Simulation summary

With M08-SO, we obtain for Ba4AgAuO6 (Cmcm) (external pressure of 20 GPa) a calculated band gap of 5.05 eV.
With HISS, we obtain for LuFeZn4 (F-43m) a calculated band gap of 0.00 eV.
With HSEsol, we obtain for RhNiPt2Al4 (Imm2) (-2.4% strain applied along the [010] axis) a calculated band gap of 0.00 eV.
Calculations on MgSrO4 (C2/m) (external pressure of 12 GPa) with HSE06 hybrid DFT yield a calculated band gap of 4.08 eV.
With AM05, we obtain for BaSrCoVO6 (F-43m) (remark: doubtful: the gap is so narrow that the bands may be crossed or inverted) a calculated band gap of 0.06 eV.
Calculations on KTlO (C2/m) (+1.6% uniaxial strain along [100], other dimensions held) with HSE12s yield a calculated band gap of 1.82 eV.
With HISS, we obtain for C14H10N4S4 (C2/m) a calculated band gap of 0.00 eV.
With HSE06 hybrid DFT, we obtain for NiCu (Pm-3m) a calculated band gap of 0.00 eV.
With r2SCAN meta-GGA, we obtain for Ga4AlBP4Sb2 (Cm) a calculated band gap of 1.09 eV.
Experimentally, C10H8 (P21/c) at ambient pressure has a band gap of 5.0 eV (lower end of the quoted range of measured gaps). With SCC-DFTB+LJ (tight binding), we obtain for naphthalene (C10H8) (external pressure of 1 GPa) a calculated band gap of 3.47 eV.
As measured, unstrained ZrTe5 (orthorhombic Cmcm) has a band gap of 0.01 eV (single crystal, 2 K, magneto-optical transmission). Calculations on ZrTe5 (zirconium pentatelluride) (Cmcm) (+1.5% strain applied along the [001] axis) with r2SCAN+D3(BJ) yield a calculated band gap of 0.00 eV.
With HSE06+D3, we obtain for C7H4Br2O (P21) a calculated band gap of 3.59 eV.
Calculations on LaOs2Hg2C (P4/mmm) with OFR2 yield a calculated band gap of 0.00 eV.
With evGW0@r2SCAN, we obtain for TiNBr (R-3m) (-0.75% biaxial strain in the (0001) plane) a calculated band gap of 1.82 eV.
Calculations on GaCl3 (gallium chloride) (P-1) (external pressure of 8 GPa) with DFT-LDA yield a calculated band gap of 2.28 eV.
Calculations on Ag2Sb2MnS6 (C2/m) with DFT-LDA yield a calculated band gap of 0.00 eV.
Experiment gives unstrained MoP (P-6m2) a band gap of 0 eV (a metal, no gap). Calculations on MoP (P63/mmc) (+1% biaxial strain in the (0001) plane) with r2SCAN meta-GGA yield a calculated band gap of 0.00 eV.
With GW (G0W0 from PBE), we obtain for cubic caesium lead bromide (Pm-3m) a calculated band gap of 2.58 eV.
With r2SCANh, we obtain for CsAuS (Cmcm) a calculated band gap of 2.78 eV.
When unstrained Nb3Al (Pm-3n) is measured, the band gap is 0 eV (a metal, no gap). Calculations on Cr3Si-type triniobium aluminide (-0.5% strain applied along the [001] axis) with HSE06 hybrid DFT yield a calculated band gap of 0.00 eV.
Calculations on C2Cl6Se (P21/m) (external pressure of 3 GPa) with HSE06+D3(BJ) yield a calculated band gap of 2.29 eV.
Calculations on ordered Mg0.4Hg0.4Zn0.2Te (R3m) with HSE06 hybrid DFT yield a calculated band gap of 0.91 eV.
Calculations on ordered CaMgSi0.75Ge0.25 (I4mm) (+1.5% biaxial strain parallel to (001)) with HSE06 hybrid DFT yield a calculated band gap of 0.48 eV.
Calculations on AuCl3 (auric chloride) (P21/c) (-1% strain applied along the [100] axis) with HSE06+D3 yield a calculated band gap of 2.58 eV.
Calculations on Nb2Mo5 (C2/m) (+3% biaxial strain in the (001) plane) with HISS yield a calculated band gap of 0.00 eV.
With HSE06 hybrid DFT, we obtain for CsMgZn3As3 (Pmm2) (lattice fixed to that of CsCdZn3As3) a calculated band gap of 0.95 eV.
Calculations on Pt2ZnGe2 (P-3m1) (at 6 GPa) with HSE03 yield a calculated band gap of 0.00 eV.
Calculations on LuCr2AlO6 (R3) with HSE06 hybrid DFT yield a calculated band gap of 4.26 eV.
Calculations on HfVSn2S8 (P3m1) (no spin) with DFT-LDA yield a calculated band gap of 0.00 eV.
With vdW-DF2, we obtain for Cd2Sn2AsSb3 (C2) a calculated band gap of 0.00 eV.
With PBEsol0, we obtain for eriochalcite (H4CuO2Cl2) (external pressure of 7.5 GPa) a calculated band gap of 3.82 eV.
With HSE06 hybrid DFT, we obtain for FrK2AgAu2P2 (C2/m) a calculated band gap of 1.53 eV.